{"compound": "orthorhombic Pb3O4", "space_group": "Pbam", "method": "r²SCAN", "largest O–ligand distance in the first coordination shell [Å]": 2.536}
{"compound": "triclinic Ti3Se3S2Te", "space_group": "P1", "method": "r²SCAN", "remark": "doubtful: it includes the strain energy of another functional's geometry", "heat of formation [eV per atom]": -1.29}
{"compound": "Cd5SeTe4", "space_group": "I-4", "method": "GW (G₀W₀@r2SCAN)", "computed E_g (direct) [eV]": 1.524, "experimental value": "Cd5SeTe4 (alloy, F-43m): band gap = 1.43 eV (photoluminescence)"}
{"compound": "orthorhombic TiSe3", "space_group": "Cmcm", "method": "rev-vdW-DF2", "N(E) within ~0.2 eV of E_F [states/eV per atom]": 0.206}
{"compound": "tetragonal SrC2", "space_group": "I4/mmm", "system": "(100)-plane biaxial strain: +1%, cell clamped out of plane", "method": "PBE0", "computed VBM–CBM gap [eV]": 3.66}
{"compound": "tetragonal La2AuAl7", "space_group": "P4mm", "method": "DFT-LDA", "computed VBM–CBM gap [eV]": 0.00}
{"compound": "cubic CmPd2", "space_group": "Fd-3m", "method": "optPBE-vdW", "remark": "not the ground state", "heat of formation [eV per atom]": -0.78}
{"compound": "tetragonal HgZnSe2", "space_group": "P-4m2", "system": "under 6 GPa pressure", "method": "r²SCAN", "V/N [Å3/atom]": 23.8}
{"compound": "orthorhombic InAl3P2SbAs", "space_group": "Amm2", "method": "DFT-LDA", "longitudinal sound speed in the polycrystalline material [km/s]": 5.415, "polycrystalline transverse sound velocity [km/s]": 2.965, "Debye temperature derived from elastic moduli [K]": 343.1}
{"compound": "monoclinic Hg2Pd3", "space_group": "C2/m", "method": "BEEF-vdW", "N(E) within ~0.2 eV of E_F [states/eV per atom]": 0.436}
{"compound": "cubic SrZn2In", "space_group": "F-43m", "method": "r²SCAN", "heat of formation [eV per atom]": -0.09}
{"compound": "tetragonal Pb2GaNbO6", "space_group": "P4/mmm", "method": "r2SCAN+rVV10", "computed E_g (direct) [eV]": 1.479}
{"compound": "monoclinic Cs2Na3LiF6", "space_group": "C2", "method": "DFT-LDA", "heat of formation [eV per atom]": -3.12}
{"compound": "orthorhombic WTiC2", "space_group": "Amm2", "method": "PET-OMat-S (machine-learned potential)", "heat of formation [eV per atom]": -0.21}
{"compound": "monoclinic SnPtS3Se", "space_group": "Cm", "system": "uniaxial strain ε = +1% along [001]", "method": "HSE06+D3(BJ)", "computed VBM–CBM gap [eV]": 1.15}
{"compound": "hexagonal Nb4AlSnC2", "space_group": "P-6m2", "method": "optB88-vdW", "remark": "doubtful: it includes the strain energy of another functional's geometry", "heat of formation [eV per atom]": -0.46}